Calculated properties

formula	symmetry	system	method	remark	result	lab value
BaS2	I4/mcm, No. 140	+1% biaxial strain parallel to (001)	SCAN	-	computed smallest direct gap 2.199 eV	-
tetragonal YSi2	-	ε_[100] = -3%, uniaxial	HISS	-	volume 18.7 Å³ per atom	unstrained YSi2 (P6/mmm): volume = 17.53 Å³/atom (diffraction)
Y3ScIr4	P4/mmm, No. 123	-	r²SCAN	-	formation energy -0.92 eV per atom	-
Ta2Al3Sn	Fmmm, No. 69	-	PET-OMat-S (machine-learned potential)	-	volume 22.2 Å³ per atom	-
Zn4Sn3GeN8	P1, No. 1	-	DD-RSH-CAM	-	computed band gap 2.10 eV	-
Ca4Mg	I4/m, No. 87	-	PBEsol	without LO-TO splitting	highest zone-center phonon 183 cm⁻¹	-
Ru2Co3	C2/m, No. 12	-	MACE-MPA-0 (machine-learned potential)	-	volume 12.4 Å³ per atom	-
Lu5TlWO12	P1	-	r²SCAN	-	volume 13.0 Å³ per atom	-
Ca2V2O7	P-1, No. 2	-	PBEsol	-	lowest optical phonon at the zone centre (negative if imaginary) 62.73 cm⁻¹; mean electronic relative permittivity 4.077; long-wavelength refractive index (mean over directions) 2.019	-
NiSe2	P-3m1, No. 164	-	PBEsol+DMFT	-	largest lasting moment of a d shell in the paramagnet 0.072 μB; largest instantaneous moment of a d shell 1.005 μB; mass enhancement of the quasiparticles 1.131	-
CsAuF5	C2/m	-	PBEsol	without LO-TO splitting	highest zone-center phonon 596 cm⁻¹	-
LuScSe2O6F2	Pm, No. 6	-	DSH	-	computed smallest direct gap 7.223 eV	-
Hf5Ga2C3	R-3m, No. 166	-	PBEsol	without LO-TO splitting	highest zone-center phonon 627 cm⁻¹	-
VP4	C2/c, No. 15	-	PET-OMat-S (machine-learned potential)	-	lowest optical phonon at the zone centre (negative if imaginary) 134.9 cm⁻¹	-
Sr2IrAgC	P4/mmm, No. 123	-	HSE06	-	computed band gap 0.00 eV	-
NbWSe4	Cm, No. 8	cell parameters taken from NbWTe4	rVV10	-	computed band gap 0.00 eV	-
MgTlO6I	P312, No. 149	P = 4 GPa	HSE06	without LO-TO splitting	highest zone-center phonon 765 cm⁻¹	-
2H-NbS2	-	ε_[11-20] = +1%, uniaxial	r2SCAN+D3(BJ)	-	lattice constant a 3.333 Å; lattice constant c 11.94 Å; density 4.513 g/cm³; mean distance to the nearest neighbour 2.469 Å; shortest distance from Nb to its first shell of neighbours 2.469 Å; longest distance from Nb to its first shell of neighbours 2.477 Å	unstrained NbS2 (2H, P63/mmc): a = 3.31, c = 11.89 Å (diffraction); unstrained NbS2 (hexagonal, P63/mmc): density = 4.41 g/cm³
K5H3F2	C2/m, No. 12	-	LDA	-	computed smallest direct gap 3.722 eV	-
GaAsO4	Cmmm, No. 65	-	PBEsol	-	volume 9.6 Å³ per atom	GaAsO4 (P3121): volume = 13.63 Å³/atom (293 K, diffraction)
HfV2Si6	C222	-	PET-OMat-S (machine-learned potential)	-	bulk modulus 160 GPa	-
ZrTiSi2	Pmc21	-	PBEsol	-	phonon-limited resistivity at 300 K 21.8 μΩ cm	-
MgPt2Ga	I4/mmm	-	PET-OMat-S (machine-learned potential)	-	shear modulus (Hill average) 55.45 GPa; Young's modulus (Hill average) 148.0 GPa; elastic constant C11 195.5 GPa; elastic constant C12 142.4 GPa; elastic constant C13 116.0 GPa; elastic constant C33 204.4 GPa	-
ZnAsS3	C2/m	-	PBEsol+D3(BJ)	-	volume 19.1 Å³ per atom	-
2H-YCuO2	P6_3/mmc, No. 194	+0.5% biaxial strain parallel to (0001)	r2SCAN+rVV10	-	computed smallest direct gap 2.976 eV	-
ZrMoCo4	F-43m	-	HSE06	-	density of states within about 0.2 eV of the Fermi level 1.110 states/eV per atom	-
Ag4Br2I5Cl	Cm, No. 8	-	HSE06+D3(BJ)	-	computed band gap 0.00 eV	-
BaCdS2O8	R-3	-	PBEsol	-	computed smallest direct gap 4.721 eV	-
Sr2AlNbO6	I4/m, No. 87	ε_[110] = -1.2%, uniaxial	BEEF-vdW	doubtful	energy relative to the unstrained cell 1.336 meV/atom; uniaxial stress, positive in tension -2.786 GPa	-
Sc3RuAg2	P4/mmm, No. 123	-	PBEsol	-	formation energy -0.43 eV per atom	-
CaAg2Ge2	I4/mmm, No. 139	ε_[110] = -2%, uniaxial	HSE06	-	density of states within about 0.2 eV of the Fermi level 0.265 states/eV per atom; energy relative to the unstrained cell 1.976 meV/atom; uniaxial stress, positive in tension -1.483 GPa	-
SnPbGe2Si8	P1, No. 1	+1.2% biaxial strain parallel to (010)	TASK	-	computed smallest direct gap 1.018 eV	-